First-principles data

At the vdW-DF3-opt2 level, Mn2SiO4 (Pnma) shows a volume of 11.5 Å³ per atom. As measured, it has a volume of 11.61 Å³/atom (diffraction).

According to r²SCAN, IrBaO₃ (#221) has a volume of 13.1 Å³ per atom. As measured, IrBaO3 (Pm-3m) has a volume of 13.79 Å³/atom (diffraction).

According to GGA-PBE, Bi2Ga4O9 (Pbam) has a lattice constant a of 8.058 Å, a lattice constant b of 8.465 Å and a lattice constant c of 6.000 Å. As measured, it has a = 7.64, b = 8.114, c = 5.794 Å (293 K, diffraction, on the paper's own axes).

At the optB86b-vdW level, Pb₃Zr₅ (#193) shows a lattice constant a of 8.595 Å and a lattice constant c of 5.828 Å. Measurements on it find a = 8.53 Å (Mn5Si3 type).

At the PBE+D3 level, dolerophanite (Cu₂O₅S) shows a lattice constant a of 9.379 Å, a lattice constant b of 6.352 Å, a lattice constant c of 7.715 Å and a cell angle β of 122.51 degrees. Experimentally, it has a = 9.355, b = 6.312, c = 7.628 Å (monoclinic dolerophanite, C2/m setting, x-ray diffraction, on the paper's own axes).

According to B3LYP, α-GeSe (remark: it relaxed far from the starting structure) has an electronic permittivity of 7.08.

At the revPBE level, ZnBi₂B₂O₇ (#32) shows a static permittivity of 25.1. Experimentally, it has a static permittivity of 18.3 (orthorhombic, single crystal, 298 K, component eps33, constant stress).

According to AM05, Pt₃Ta (#11) has a volume of 15.3 Å³ per atom. In the lab, it shows a volume of 15.35 Å³/atom (diffraction).